First-principles data

[PBEsol] PtFeCoNi (Pmm2), same cell size and shape as MnFeCoNi: magnetic moment = 1.15 μB per atom; vs experimental value: unstrained Fe0.25Co0.25Ni0.25Pt0.25 (alloy, Fm-3m): saturation moment per atom = 1.464 μB (magnetization isotherm at 50 K)
[PBE] Li8CoO6 (P63cm), -1% uniaxial deformation along [0001] (remark: doubtful): magnetic moment = 0.07 μB per atom
[PW91] ZrAlFe4 (Pmma), FM: magnetic moment = 1.00 μB per atom
[PBE] Ni21C6Sb2 (Fm-3m): magnetic moment = 0.00 μB per atom
[r2SCAN] MnFeNi2 (P4/mmm) (remark: not the ground state): magnetic moment = 1.95 μB per atom
[PBE] VS2 (vanadium(IV) sulfide), 2D sheet: magnetic moment = 0.32 μB per atom
[HSEsol] MnPBr (Pca21), FM: magnetic moment = 0.33 μB per atom
[PBE] CoPd (Fd-3m): magnetic moment = 1.06 μB per atom; vs experimental value: CoPd (phase not stated): saturation moment per atom = 1.16 μB
[HSEsol] Nb2TaVO8 (Cmm2) (remark: not the ground state): magnetic moment = 0.33 μB per atom
[PBE+U] RbCuFeF6 (C2/c): magnetic moment = 0.00 μB per atom
[AM05] MnVAs2 (P-3m1): magnetic moment = 0.67 μB per atom
[LDA] MnTiO4 (Cmmm): magnetic moment = 0.00 μB per atom